Calculated properties

With PET-OMAD-S (machine-learned potential), we obtain for HgGa2S4 (Ama2, orthorhombic) (+2.4% biaxial strain in (001), no Poisson relaxation) a strain energy per atom of 6.038 meV/atom and an average of the two in-plane principal stresses (tension taken as positive) of 1.735 GPa. With GGA-PBEsol, we obtain for AgCuCr2O4 (C2/m) (+2.25% shear strain between [100] and [010]) a mean NN distance of 1.940 Å, a shortest O nearest-neighbour distance of 1.889 Å and a longest O–neighbour distance in the first coordination sphere of 2.032 Å. With r²SCAN, we obtain for a nanosheet of GeTe (in-plane εxx = εyy = +1%) a CBM depth below vacuum of 3.39 eV. Calculations on Li2NiO2 (Immm) with GGA-PBEsol yield a volume of 9.2 A^3/atom. As measured, it has a volume of 9.39 Å³/atom (diffraction). Calculations on ordered AlP0.5As0.5 (P-4m2, tetragonal) (+5.4% [100]/[001] shear strain) with GFN1-xTB (tight binding) yield a strain energy per atom of 8.484 meV/atom and a τ of 2.346 GPa. With SCAN, we obtain for Pt2GeSi (Pmc21) (remark: doubtful: it includes the strain energy of another functional's geometry) a ΔEf of -0.69 eV atom⁻¹. Calculations on sidorenkite (Na3MnCPO7) (ε_[010] = -0.8%, uniaxial) with GGA-PBEsol yield a lattice parameter along the a axis of 5.151 Å, a b-axis lattice constant of 6.684 Å, a cell parameter along the c axis of 9.007 Å, a density of 2.987 g/cm³, a mean NN distance of 1.694 Å and a shortest Mn nearest-neighbour distance of 2.076 Å. As measured, Na3MnCPO7 (P21/m) has a = 8.986, b = 6.736, c = 5.16 Å (300 K, powder X-ray diffraction, on the paper's own axes). As measured, unstrained Na3MnCPO7 (sidorenkite, P21/m) has a density of 2.9 g/cm³. Calculations on YAlS3 (Pm-3m) (at 2.5 GPa) with SevenNet-l3i5 (machine-learned potential) (remark: without LO-TO splitting) yield a highest-frequency Γ mode without LO–TO splitting of 436 cm-1. With DFT-LDA, we obtain for WGeSi (Cm, monoclinic) (ε_[010] = +1%, uniaxial) a longest W–neighbour distance in the first coordination sphere of 2.721 Å and an average lateral strain of -0.151 %. Calculations on WC-type VC with WC yield a min. optical phonon freq. at Γ (imag. as negative) of 508.3 cm-1. Calculations on double perovskite Ba2ScNbO6 with GGA-PBE yield a calculated Eg of 2.72 eV. Calculations on Al3P2As (P3m1, trigonal) (+3.38% [11-20]/[1-100] shear strain) with GGA-PBEsol yield a mean NN distance of 2.378 Å, a shortest As nearest-neighbour distance of 2.415 Å and a longest As–neighbour distance in the first coordination sphere of 2.454 Å. With DFT-LDA, we obtain for MnBi2Se2Te2 (R3m, rhombohedral) (ε_biax = -2% in the (0001) plane) a net spin moment of 0.71 μ_B/atom. Calculations on WSiC2 (R3m) with optB88-vdW (remark: doubtful: it includes the strain energy of another functional's geometry) yield a ΔEf of 0.21 eV atom⁻¹. Calculations on In8Te2Se5S (Pm, monoclinic) with HSE yield a calculated smallest valence-to-conduction band gap at the same k-point of 0.988 eV. Calculations on TiNi5 (F-43m, cubic) with GGA-PBEsol yield a ΔEf of -0.24 eV atom⁻¹. With GGA-PBEsol, we obtain for WRu (P4/mmm) a stiffness matrix element C13 of 256.7 GPa, a stiffness matrix element C33 of 473.9 GPa, a stiffness matrix element C44 of 176.2 GPa, a ν (Hill average) of 0.307, a longitudinal sound speed in the polycrystalline material of 5.675 km/s and a polycrystalline transverse sound velocity of 2.993 km/s. With GGA-PBEsol, we obtain for K3ClBr2 (P-6m2) (remark: without LO-TO splitting) a highest-frequency Γ mode without LO–TO splitting of 173 cm-1. With GGA-PBEsol, we obtain for CoCd2 (Fddd) a volume of 17.0 A^3/atom. With LAK, we obtain for Pb2FeTaO6 (P4/mmm, tetragonal) (same cell size and shape as Ba2FeTaO6) a maximum spin magnetic moment on a single atom of 4.193 μB. Experiment gives unstrained Pb2FeTaO6 (alloy, R3m) an ordered moment of 3.08 μB (for Fe, 10 K, neutron powder diffraction). With AM05, we obtain for HfZrTi2Si8 (Cm) (remark: doubtful: it includes the strain energy of another functional's geometry) a ΔEf of -0.71 eV atom⁻¹. With GGA-PBEsol, we obtain for Fe3Co2Ni7 (P-4m2, tetragonal) (ε_biax = +1.2% in the (001) plane) a perpendicular strain ε⊥ along the (001) normal of -1.417 %. Calculations on wurtzite-derived Zn3WN4 (ε_biax = -3.6% in the (100) plane) with GGA-PBEsol (remark: doubtful) yield an electron effective mass of 1.38 m0. With PET-OMat-S (machine-learned potential), we obtain for Ta3CN2 (Amm2, orthorhombic) (ε_[010] = +0.75%, uniaxial) a volume of 11.8 A^3/atom.